compound  symmetry  case  theory  remark  result  expt.
ScRh6C2Te2  Pm, no. 6  -  PET-OMAD-S (machine-learned potential)  without LO-TO splitting  highest zone-center phonon 742 cm⁻¹  -
KNaSbNbO6  F-43m, no. 216  +3% (110) biaxial strain  PBE  -  volume 13 Å³ per atom  -
ScInN2  R-3m, no. 166  -  LDA  -  bulk modulus 210 GPa  -
CdZnTe2  P3m1, no. 156  -  Stillinger-Weber (force field)  -  volume 31 Å³ per atom  -
Mo4SeTe7  Pm, no. 6  +1.5% (001) biaxial strain  HSE06@PBE  -  computed band gap 1.0 eV  -
Zn2Hg2Se3Te  Pm  -  PBEsol  -  lattice constant a 7.006 Å; lattice constant b 4.207 Å; lattice constant c 7.276 Å; density 6.941 g/cm³; mean distance to the nearest neighbour 2.542 Å; β of the conventional cell 90.02 °  -
Sn3S4Se2  P3m1, no. 156  -  PET-MAD-S 1.6+D3(BJ) (machine-learned potential)  without LO-TO splitting  highest zone-center phonon 355 cm⁻¹  -
GdCu5In  Pnma  -  PBE+U  -  volume 16 Å³ per atom  -
KHF2  I4/mcm  +2.4% biaxial strain in the (110) plane, other dimensions held  LDA  -  static dielectric constant 6  -
ZrSiC2  P6_3mc, no. 186  -  PET-OMat-S (machine-learned potential)  -  volume 14 Å³ per atom  -
Ag4PdNiSn2  Pm  -  PBE  -  volume 18 Å³ per atom  -
CaF2  P42/mnm  at 2.5 GPa  PBEsol+D3(BJ)  -  volume 15 Å³ per atom  CaF2 (Fm-3m) at ambient pressure: volume 13.59 Å³/atom (diffraction)
YScN2  P4/mmm, no. 123  -  r²SCAN  -  volume 13 Å³ per atom  -
Ta2Nb3CN4  I4/mmm, no. 139  -  PBEsol  -  density of states within about 0.2 eV of the Fermi level 0.416 states/eV per atom  -
Ga2AlSbAs2  P3m1, no. 156  -  PBEsol  -  elastic constant C44 30.96 GPa; Poisson's ratio (Hill average) 0.268; longitudinal speed of sound in a polycrystal 4.655 km/s  -
AgCuSn2  Pmm2, no. 25  -  PBEsol  -  density of states within about 0.2 eV of the Fermi level 0.370 states/eV per atom; mean Fermi velocity 9.279 10⁵ m/s; Drude plasma energy (mean over directions) 7.337 eV; resistivity times mean free path, ρλ (mean over directions) 10.79 10⁻¹⁶ Ω m²  -
TaMo  Pm-3m, no. 221  [001]–[110] shear strain: +1.8%  PBEsol  without LO-TO splitting  highest zone-center phonon 232 cm⁻¹  -
WS2  -  nanosheet, uniaxial Δa/a0 = -0.5%, with a the shortest lattice vector  HSE06  -  electron affinity 3.8 eV  -
GaSbSeTe2  -  nanosheet  PBEsol  without LO-TO splitting  highest zone-center phonon 210 cm⁻¹  -
WMo3N4  P-6m2, no. 187  uniaxial strain ∥ [0001]: -4.5%, transverse dimensions constant  PBE  -  density of states within about 0.2 eV of the Fermi level 0.357 states/eV per atom  -
PtNiSi2  Pmn21  +1.5% uniaxial strain along [010], other dimensions held  PBEsol  -  density of states within about 0.2 eV of the Fermi level 0.276 states/eV per atom; energy relative to the unstrained cell 2.726 meV/atom; uniaxial stress, positive in tension 4.264 GPa  -
NbWS4  P-6m2  +4.5% biaxial strain in the (0001) plane, other dimensions held  GFN1-xTB (tight binding)  -  lowest optical phonon at the zone centre (negative if imaginary) 11.38 cm⁻¹  -
Sr3ZrTi2O9  P4/mmm  -  rigid-ion Morse (force field)  without LO-TO splitting  highest zone-center phonon 1021 cm⁻¹  -
WMoO6  Pmm2  +1.5% biaxial strain in the (010) plane  PET-OMat-S (machine-learned potential)  -  volume 15 Å³ per atom  -
HfN  Fm-3m, no. 225  external pressure of 9 GPa  LAK  -  density of states at the Fermi level 0.293 states/eV per atom; mean Fermi velocity 11.16 10⁵ m/s  -
Sn8C7Ge  P3m1  -  rev-vdW-DF2  -  volume 18 Å³ per atom  -
AgGaOS  R3m  -  PBEsol  -  density 6.641 g/cm³; mean distance to the nearest neighbour 2.302 Å; lattice constant a 3.259 Å; lattice constant c 18.40 Å; mean distance from the S site to its 6 nearest neighbours 2.511 Å  -
HfSnSe4  P-3m1, no. 164  -  LDA  -  volume 24 Å³ per atom  -
Ni3Sn  Pmmn, no. 59  -  PBEsol  -  volume 12 Å³ per atom  Ni3Sn (Fm-3m): volume 13.37 Å³/atom (diffraction)
ZnSiO3  Pnma, no. 62  -  revPBE+D3(BJ)  doubtful: it includes the strain energy of another functional's geometry  energy relative to the Cm structure -154.3 meV/atom  -
B2 LaHg  -  -  PBEsol+D3(BJ)  -  density of states within about 0.2 eV of the Fermi level 1.289 states/eV per atom; mean Fermi velocity 3.861 10⁵ m/s  -
Mg3CdZn4O8  Pm, no. 6  -  PBE  -  electron effective mass 0.22 electron masses  -